DFT results

PET-OMat-S (machine-learned potential) predicts that CoSO4 [Cmcm] has a volume per atom of 11.5 Å^3/atom. Experimentally, CoSO4 (Pnma) has a volume of 11.45 Å³/atom (diffraction). DFT (PBEsol) gives HfZrO4 [P-4m2] a volume per atom of 11.0 Å^3/atom. WC gives TiPtSe2Te2 [P-3m1] (at 1 GPa) a computed band-gap energy of 0.00 eV. DFT-LDA gives CrN [P-6m2] a volume per atom of 7.6 Å^3/atom. In experiments on CrN (Fm-3m), the volume is 8.92 Å³/atom (diffraction). PET-MAD-S 1.6 (machine-learned potential) predicts that trigonal PbMgSSe [P3m1, trigonal] has a ΔH_f of -1.05 eV atom⁻¹. DFT (PBEsol) predicts that cubic Ba2NiMoSe6 [Fm-3m, cubic] has a density of states within about 0.2 eV of the Fermi energy of 0.851 states/eV per atom, a spin polarization near the Fermi level of 19.27 % and a highest spin moment of any atom of 0.480 μ_B. PET-OMat-S (machine-learned potential) predicts that monoclinic ordered Hf0.5Zr0.25Ti0.25N [Cm, monoclinic] (+0.8% biaxial strain in the (001) plane) has an elastic strain energy of 2.072 meV per atom and a mean in-plane stress σ_∥ (positive = tensile) of 3.630 GPa. DFT (PBEsol) gives Mg5In [R32] (remark: doubtful) a density of states within about 0.2 eV of the Fermi energy of 0.429 states/eV per atom. DFT (PBE) predicts that rhombohedral LaTaO4 [R-3m, rhombohedral] has a ΔH_f of -3.06 eV atom⁻¹. DFT-LDA gives cubic MnSe2 [Pa-3, cubic] (spins ferromagnetic) a density of states within about 0.4 eV of the Fermi energy of 0.887 states/eV per atom, a spin polarization near the Fermi level of -84.32 % and a highest spin moment of any atom of 1.136 μ_B. Measurements on MnSe2 (cubic, Pa-3) find an ordered moment of 5 μB (for Mn, 4.2 K). DFT (PBEsol) predicts that tetragonal PbSn4Se5 [I4/mmm, tetragonal] has a unit-cell parameter a of 4.230 Å, a c-axis lattice parameter of 29.91 Å, a volumetric mass density of 6.683 g/cc and an average nearest-neighbor distance ⟨d_NN⟩ of 2.961 Å. GW (G0W0@PBE) gives tetragonal PbF4 [I4/mmm, tetragonal] a computed minimum vertical band gap of 3.883 eV. DFT (PBEsol) predicts that hexagonal EuGe2 [P6/mmm, hexagonal] has a mean Fermi speed of 5.788 10⁵ m/s and a highest spin moment of any atom of 6.980 μ_B. DFT (PBE) predicts that monoclinic ordered Co2Hf0.5Zr0.5Si2 [C2/m, monoclinic] has a unit-cell parameter a of 10.36 Å, a lattice parameter b of 3.740 Å, a c-axis lattice parameter of 7.481 Å, a volumetric mass density of 7.587 g/cc, an average nearest-neighbor distance ⟨d_NN⟩ of 2.373 Å and a conventional-cell β of 111.2 °. rVV10 gives β-MgCl2 (+1.5% biaxial strain in the (0001) plane, other dimensions held) a hole effective mass (harmonic mean over directions) of 1.195 mₑ, an elastic strain energy of 2.796 meV per atom and a mean in-plane stress σ_∥ (positive = tensile) of 1.294 GPa. PET-MAD-S 1.6 (machine-learned potential) gives ThCr2Si2-type KNi2Se2 [I4/mmm, tetragonal] a volume per atom of 20.0 Å^3/atom. In the lab, it shows a volume of 20.49 Å³/atom (diffraction). DFT (PBEsol) gives PdNi2 [C2/c] (-1.6% biaxial strain in the (010) plane) a volume per atom of 11.7 Å^3/atom. DFT (PBEsol) predicts that orthorhombic NaLi2F3 [Immm, orthorhombic] (remark: without LO-TO splitting) has an ω_max(Γ) of 430 cm-1. PET-OMat-S (machine-learned potential) gives tetragonal Zr4CAs4 [I4/mmm, tetragonal] (-2.4% biaxial strain in the (001) plane) (remark: without LO-TO splitting) an ω_max(Γ) of 345 cm-1. DFT (PBE) gives rhombohedral ordered In0.5Ga0.5AlO3 [R3, rhombohedral] (+1.6% uniaxial strain along [0001]) an elastic strain energy of 2.178 meV per atom and a uniaxial stress (+ tensile, − compressive) of 4.408 GPa. MS2 gives tetragonal Sr2ZrRuO6 [P4/mbm, tetragonal] a density of states within about 0.4 eV of the Fermi energy of 0.365 states/eV per atom. DFT (PBE) predicts that tetragonal Ba2Mg3MnCd4 [P4/nmm, tetragonal] has a highest spin moment of any atom of 3.880 μ_B. revPBE gives fluorite-type CoSi2 [Fm-3m, cubic] a volume per atom of 13.1 Å^3/atom. When it is measured, the volume is 12.87 Å³/atom (diffraction). optB88-vdW predicts that hexagonal MoReSe4 [P-6m2, hexagonal] (at 1 GPa) has a density of states within about 0.2 eV of the Fermi energy of 0.670 states/eV per atom.